DFT results

## C6H6IP [P21/m]
HSE06+D3 results
volume: 14 Å³ per atom

## C10H10Br2N2Pd [C2/m]
r2SCAN+rVV10 results
volume: 12 Å³ per atom

## Ti3Ir2NiAl2Si [Amm2]
r²SCAN results
volume: 14 Å³ per atom

## CdS [R3m], +3% uniaxial strain along [1-100]
r²SCAN results
volume: 26 Å³ per atom
experiment: unstrained CdS (F-43m): volume = 24.81 Å³/atom (diffraction)

## SnTe (tin telluride) [Pnma], ε_[010] = +0.5%, uniaxial
BEEF-vdW results
volume: 36 Å³ per atom
experiment: unstrained SnTe (Fm-3m): volume = 31.45 Å³/atom (diffraction)

## Y2CoAuO6 [R-3]
PET-OMat-S (machine-learned potential) results
volume: 12 Å³ per atom

## NbCoSe2 [P-4m2]
vdW-DF-cx results
volume: 20 Å³ per atom

## BaSrAg2Au2Sn2Se8 [P2], under biaxial strain of -2% in the (001) plane
HSE06 results
volume: 29 Å³ per atom

## CuGePSe [R3m]
r²SCAN results
volume: 20 Å³ per atom

## W3Pt2Ni [P4/mmm]
r²SCAN results
volume: 15 Å³ per atom

## Fe3CoPd2 [C2/m]
GGA-PBEsol results
volume: 12 Å³ per atom

## Ag7Tl [Fm-3m]
SevenNet-0 (machine-learned potential) results
volume: 19 Å³ per atom

## GdInS2 [R-3m]
MACE-MPA-0 (machine-learned potential) results
volume: 27 Å³ per atom

## Ca2PtO4 [Cmmm], under 6 GPa
r²SCAN results
volume: 14 Å³ per atom

## BiAsTe [Pnma]
PET-MAD-S 1.6 (machine-learned potential) results
volume: 32 Å³ per atom

## CuAgSc2S3Te [Cm]
GGA-PBEsol results
volume: 23 Å³ per atom

## thiourea (CH4N2S) [Pnma]
HSE06+D3 results
volume: 11 Å³ per atom
experiment: volume = 11.27 Å³/atom (diffraction)

## RhNiCuAl [Pmmm]
LDA results
volume: 12 Å³ per atom

## MnAuF6 [R-3]
MACE-MPA-0 (machine-learned potential) results
remark: doubtful: it relaxed to a cell whose proportions differ from the given one's by over 8%
volume: 16 Å³ per atom

## SnC2O4 (tin(II) oxalate) [C2/c], under biaxial strain of -0.5% in the (001) plane
r2SCAN+rVV10 results
volume: 13 Å³ per atom

## Y4SnPTe2 [Imma], ordered, space group C2/m, 62% unlike pairs
GGA-PBEsol results
volume: 27 Å³ per atom

## Ti4Nb4Ta4CoCu3 [P-43m]
r²SCAN results
volume: 16 Å³ per atom

## epsilon-tetramanganese nitride
GGA-PBEsol results
volume: 10 Å³ per atom
experiment: volume = 11.57 Å³/atom (diffraction)

## Ca2GeS4 [P21/m], ε_[001] = -2.4%, uniaxial
PET-MAD-S 1.6 (machine-learned potential) results
volume: 23 Å³ per atom

## Ba2BiNbO6 [I4/m]
r²SCAN results
volume: 16 Å³ per atom

## Zn3Pt2Ga4 [C2/m]
GGA-PBEsol results
volume: 16 Å³ per atom

## TaCo3 [I4/mmm]
GGA-PBEsol results
volume: 12 Å³ per atom
experiment: TaCo3 (Pm-3m): volume = 12.36 Å³/atom (diffraction)

## chalcopyrite zinc tin arsenide [I-42d], under biaxial strain of +0.75% in the (001) plane
N12 results
volume: 25 Å³ per atom
experiment: unstrained ZnSnAs2 (I-42d): volume = 25.04 Å³/atom (diffraction)

## NbAg8 [I4/mmm]
r²SCAN results
volume: 17 Å³ per atom

## NiCuAl4 [P3m1]
EAM (force field) results
remark: doubtful: it relaxed to a cell whose proportions differ from the given one's by over 8%
volume: 15 Å³ per atom

## B4N3As [Amm2]
LDA results
volume: 8 Å³ per atom

## TiV4Nb [F-43m]
HSEsol results
volume: 14 Å³ per atom